Calculated properties

1. Hf2TaC3 in #164: PET-OMat-S (machine-learned potential) (remark: without LO-TO splitting) maximum zone-center phonon frequency (no LO-TO splitting) 650 cm⁻¹
2. Ta2GeC in #194: HSE06 hybrid DFT (remark: without LO-TO splitting) maximum zone-center phonon frequency (no LO-TO splitting) 662 cm⁻¹
3. CuCdAs in #186, fixed CuZnAs cell: r2SCAN meta-GGA mean NN distance 2.419 angstrom, average Cd-site bond length (7 nearest neighbors) 2.644 angstrom
4. MgHg3Ir2Cu6 in #160: BEEF-vdW V/N 16.0 Å³/atom
5. Co3PtN in #221, biaxially strained by +1% in the (001) plane: r2SCAN+rVV10 magnetization M 1.12 μ_B/atom
6. fluorite-type nickel disilicide, biaxially strained by +3.6% in the (111) plane: r2SCAN meta-GGA N(E) within ~0.2 eV of E_F 0.299 states/eV per atom, average Fermi velocity 6.596 10⁵ m/s, isotropically averaged Drude plasma energy 5.606 eV, ω_p (basal plane) 5.778 eV, unscreened plasma frequency along c 5.247 eV, ρ_0λ averaged over transport directions 12.73 10⁻¹⁶ Ω m² [experiment: unstrained NiSi2 (Fm-3m): plasma energy 4.6 eV (Drude fit to optical constants); unstrained NiSi2 (Fm-3m): plasma energy 4.6 eV]
7. Be5Se2Te3 in #119: DFT (PBEsol) (remark: without LO-TO splitting) maximum zone-center phonon frequency (no LO-TO splitting) 565 cm⁻¹
8. PdCu2 in #164: r2SCAN meta-GGA V/N 12.8 Å³/atom
9. MgCdHgZnTe4 in Pm: PBEsol+D3(BJ) (remark: doubtful: it includes the strain energy of another functional's geometry) ΔH_f -0.32 eV/atom
10. PtRuNi2Si2 in #99: rev-vdW-DF2 V/N 12.5 Å³/atom
11. Pb2Cd2SSe3 in Pm: rev-vdW-DF2 bulk modulus B 55 GPa
12. VSiC2 in #160, fixed MoSiC2 cell: DFT-LDA N(E) within ~0.2 eV of E_F 0.612 states/eV per atom, average Fermi velocity 2.202 10⁵ m/s
13. TiSn2 in #139: r2SCAN+rVV10+SOC ΔH_f -0.14 eV/atom
14. NbGa in #63, biaxially strained by -0.5% in the (010) plane: PBEsol+DMFT largest screened d-shell local moment in the paramagnetic phase 0.049 μ_B, largest instantaneous d-shell magnetic moment 1.733 μ_B, quasi-particle mass in units of the bare band mass 1.110
15. CdHgSTe in #8: PET-OMAD-S (machine-learned potential) ΔH_f -0.30 eV/atom
16. AlB2P2As in #119, (100)-plane biaxial strain: +3%, cell clamped out of plane: r2SCAN+D4 strain energy per atom 26.48 meV atom⁻¹, average in-plane stress (σ_xx + σ_yy)/2 (tensile > 0) 8.943 GPa